First-principles data

HfTa3Si4 in Pmmm by r²SCAN => average DOS within approximately ±0.2 eV of the Fermi level 0.386 states/eV per atom
PtNi3SiGe3 in Pm by PW91 => average DOS within approximately ±0.2 eV of the Fermi level 0.351 states/eV per atom
MgSbBiS in P4/nmm, at 3 GPa by LAK => average DOS within approximately ±0.2 eV of the Fermi level 0.128 states/eV per atom
Li2FeCuO4 in I-4m2, -1% uniaxial strain parallel to [001] by PBEsol => average DOS within approximately ±0.2 eV of the Fermi level 0.555 states/eV per atom, spin polarization around the Fermi energy -23.74 %, largest single-site spin moment (m_max) 2.797 μB, E_strain 0.281 meV atom⁻¹, uniaxial tensile stress (negative in compression) -1.020 GPa
CuCdInO3 in P3m1 by r²SCAN => average DOS within approximately ±0.2 eV of the Fermi level 0.361 states/eV per atom
WReS2Te2 in P-6m2 by optB88-vdW => average DOS within approximately ±0.2 eV of the Fermi level 0.332 states/eV per atom
NiHgGe4 in P4/mmm, at 6 GPa by PBEsol => average DOS within approximately ±0.2 eV of the Fermi level 0.503 states/eV per atom
fcc cobalt by PBEsol+SOC => average DOS within approximately ±0.2 eV of the Fermi level 1.187 states/eV per atom, avg. Fermi velocity v_F 3.643 10⁵ m/s, largest single-site spin moment (m_max) 1.718 μB [observed: Co (cubic close-packed (fcc), nanocrystalline, Fm-3m): ordered moment 1.8 μB (film, 21.6 nm, for Co, 300 K, SQUID magnetometry)]
NbMoS4 in P-6m2, +1.5% strain along the [11-20] axis, no transverse cell relaxation by optB88-vdW => average DOS within approximately ±0.2 eV of the Fermi level 0.451 states/eV per atom
SnSi2CGe2 in P3m1, pressure: 4 GPa by LDA => average DOS within approximately ±0.2 eV of the Fermi level 0.314 states/eV per atom
PtNiGeSi in P4mm by WC => average DOS within approximately ±0.2 eV of the Fermi level 0.266 states/eV per atom, avg. Fermi velocity v_F 6.091 10⁵ m/s
ReWTe4 in P-6m2 by revTPSS => average DOS within approximately ±0.2 eV of the Fermi level 0.574 states/eV per atom
SnZrTaSe6, sheet by LDA => average DOS within approximately ±0.2 eV of the Fermi level 0.259 states/eV per atom
TiMoSe4, two-dimensional structure by LDA => average DOS within approximately ±0.2 eV of the Fermi level 0.578 states/eV per atom
ZrMoN2 in P-6m2, +0.75% biaxial strain in the (0001) plane by PBE => average DOS within approximately ±0.2 eV of the Fermi level 0.258 states/eV per atom, E_strain 1.987 meV atom⁻¹, average in-plane normal stress (+ tensile, − compressive) 4.042 GPa
CdGeSe2 in P-6m2 by LDA => average DOS within approximately ±0.2 eV of the Fermi level 0.489 states/eV per atom
Mg2CrB6 in P6/mmm by PBE (remark: doubtful) => average DOS within approximately ±0.2 eV of the Fermi level 0.399 states/eV per atom
PbSi3C2Ge2 in P3m1 by GFN1-xTB (tight binding) => average DOS within approximately ±0.2 eV of the Fermi level 0.205 states/eV per atom
Sc3V3Tl2C2 in P-4m2 by PBEsol => average DOS within approximately ±0.2 eV of the Fermi level 0.588 states/eV per atom, spin polarization around the Fermi energy -10.05 %, largest single-site spin moment (m_max) 0.946 μB
VNF in Cmmm by optB88-vdW (remark: not the ground state) => average DOS within approximately ±0.2 eV of the Fermi level 0.372 states/eV per atom, spin polarization around the Fermi energy 55.69 %, largest single-site spin moment (m_max) 0.881 μB
HfNbC2 in R-3m by r²SCAN => average DOS within approximately ±0.2 eV of the Fermi level 0.305 states/eV per atom, avg. Fermi velocity v_F 6.682 10⁵ m/s
LaHg2 in P6/mmm, (0001) biaxial strain, ε = -1% by r²SCAN => average DOS within approximately ±0.2 eV of the Fermi level 0.764 states/eV per atom, avg. Fermi velocity v_F 4.731 10⁵ m/s, E_strain 1.842 meV atom⁻¹, average in-plane normal stress (+ tensile, − compressive) -1.233 GPa
MnCoTe2 in Pmma, biaxially strained by -3% in the (001) plane, cell otherwise fixed by PBEsol => average DOS within approximately ±0.2 eV of the Fermi level 0.801 states/eV per atom, spin polarization around the Fermi energy -8.81 %, largest single-site spin moment (m_max) 2.068 μB, average in-plane normal stress (+ tensile, − compressive) -6.452 GPa
Pd4GeSi in P-6m2, pressure: 6 GPa by PBEsol => average DOS within approximately ±0.2 eV of the Fermi level 0.490 states/eV per atom